## tetragonal AgAlSiTe$_{4}$ (#82), uniaxial [001] strain of +2.4%
PET-OMAD-S (machine-learned potential) results
volume: 30 Å³/atom

## tetragonal Tl$_{5}$AgO$_{2}$Te (#123)
MACE-MPA-0 (machine-learned potential) results
lowest optical phonon at the zone centre (negative if imaginary): -166.2 cm⁻¹

## cubic Ba$_{2}$FePtO$_{6}$ (#225), -0.8% (110) biaxial strain
HSE06 results
net magnetic moment: 0.6 μB/atom

## tetragonal Y$_{3}$Pd$_{2}$Al (#123)
WC results
density of states within about 0.2 eV of the Fermi level: 0.641 states/eV per atom

## SmSb2O4Cl (P4/mmm)
PBEsol results
density: 6.570 g/cm³
mean distance to the nearest neighbour: 2.325 Å
lattice constant a: 3.782 Å
lattice constant c: 8.716 Å
mean distance from the Sb site to its 4 nearest neighbours: 2.159 Å

## monoclinic Sr$_{2}$Ni$_{4}$Mg$_{3}$Zn$_{3}$ (#10)
r2SCAN results
density: 5.141 g/cm³
mean distance to the nearest neighbour: 2.608 Å
lattice constant a: 5.583 Å
lattice constant b: 7.920 Å
lattice constant c: 5.647 Å
β of the conventional cell: 118.6 °

## orthorhombic In$_{3}$AlP$_{2}$As$_{2}$ (#35)
QSGW results
calculated smallest direct gap: 1.659 eV

## RhSb2 (P21/c), +2.4% uniaxial strain along [100]
PBEsol results
volume: 22 Å³/atom
measured: unstrained RhSb2 (P21/c): volume = 21.58 Å³/atom (diffraction)

## rhombohedral SrCaIr$_{3}$Rh (#166), R$\bar{3}$m-type order, 75% pairs of dissimilar atoms
PET-OMat-S (machine-learned potential) results
shear modulus (Hill average): 49.43 GPa
Young's modulus (Hill average): 132.9 GPa
highest zone-centre vibration of the computed cell: 215.5 cm⁻¹
energy relative to the R3m order: -1.049 meV/atom
Poisson's ratio (Hill average): 0.344
longitudinal speed of sound in a polycrystal: 4.180 km/s

## orthorhombic MnCo$_{2}$B$_{4}$ (#71)
PBEsol results
bulk modulus: 310 GPa

## rhombohedral LiTiSe$_{2}$ (#166)
PBEsol results
density of states within about 0.2 eV of the Fermi level: 0.588 states/eV per atom
mean Fermi velocity: 3.087 10⁵ m/s
spin polarisation near the Fermi level: 13.85 %
largest spin moment on one atom: 0.218 μB

## monoclinic CdHgZn$_{2}$Te$_{4}$ (#6), +2.4% (001) biaxial strain
r²SCANh results
calculated band gap: 1.1 eV

## cubic Au$_{2}$Sn$_{3}$Pb (#224)
HSE06 results
calculated band gap: 0.0 eV

## O2BrF (Cc), at 3 GPa
HSE06+D3 results
calculated band gap: 4.1 eV

## triclinic C$_{10}$H$_{8}$Cl$_{2}$AgI$_{2}$N$_{2}$ (#2)
r²SCAN+D3(BJ) results
formation energy: -0.1 eV/atom

## CsTaF3 (P63/mmc)
PET-MAD-S 1.6 (machine-learned potential) results
volume: 18 Å³/atom

## monoclinic Co$_{5}$NiGe$_{4}$ (#6)
LDA results
remark: doubtful: it includes the strain energy of another functional's geometry
formation energy: -0.2 eV/atom

## tetragonal Rb$_{2}$LiAuH$_{6}$ (#139), uniaxially strained by +1% along [100], zero transverse strain
PBEsol+D3 results
remark: doubtful
hole mass (harmonic mean over directions): 0.830 m_e

## CsNaBr2 (P4/nmm)
PBEsol+D3(BJ) results
mean electron effective mass: 0.33 m_e

## trigonal RbLiGeF$_{6}$ (#149)
evGW@r²SCAN results
calculated smallest direct gap: 12.55 eV

## tetragonal MgAg$_{2}$GeTe$_{4}$ (#121)
revM06 results
calculated smallest direct gap: 2.220 eV

## tetragonal MgC$_{2}$ (#136), +1.6% (001) biaxial strain
HSE06 results
calculated smallest direct gap: 4.074 eV
median energy of the optical transitions: 8.355 eV
energy relative to the unstrained cell: 4.301 meV/atom
mean in-plane stress, positive in tension: 3.337 GPa

## orthorhombic ordered Sn$_{0.5}$Ge$_{0.5}$O$_{2}$ (#65), +2.4% (100) biaxial strain
r2SCAN results
calculated band gap: 1.4 eV

## trigonal Ba$_{2}$SrZr$_{2}$HfO$_{9}$ (#164)
r2SCAN results
volume: 15 Å³/atom

## monoclinic SiSe$_{2}$ (#14), uniaxially strained by -3% along [010], zero transverse strain
PBEsol results
energy relative to the unstrained cell: 2.876 meV/atom
uniaxial stress, positive in tension: -1.009 GPa

## monoclinic Ge$_{2}$Se$_{5}$ (#12)
mTASK results
mean electron effective mass: 0.28 m_e

## rhombohedral LaH$_{2}$Cl (#166)
rev-vdW-DF2 results
hole mass (harmonic mean over directions): 0.531 m_e
shear modulus (Hill average): 20.49 GPa
Young's modulus (Hill average): 51.25 GPa
elastic constant C11: 114.8 GPa
elastic constant C12: 32.95 GPa

## monoclinic ZrTiPd$_{2}$Si$_{4}$ (#6), +0.75% (001) biaxial strain
r2SCAN results
volume: 16 Å³/atom

## monoclinic C$_{14}$H$_{8}$Se$_{2}$ (#14), +1% (100) biaxial strain
PET-OMAD-S+D3(BJ) (machine-learned potential) results
volume: 11 Å³/atom
measured: unstrained C14H8Se2 (P21/c): volume = 12.07 Å³/atom (298 K, diffraction)

## NiGeO3 (R-3), R-3 order with 25% unlike pairs
r²SCAN+rVV10 results
largest spin moment on one atom: 1.685 μB

## trigonal Y$_{2}$NOCl (#156)
HSE06 results
calculated band gap: 4.0 eV

## Sc3GeN (Pm-3m)
PET-OMat-S (machine-learned potential) results
shear modulus (Hill average): 69.22 GPa
Young's modulus (Hill average): 170.8 GPa
elastic constant C11: 226.3 GPa
elastic constant C12: 47.33 GPa
elastic constant C44: 58.23 GPa
Poisson's ratio (Hill average): 0.234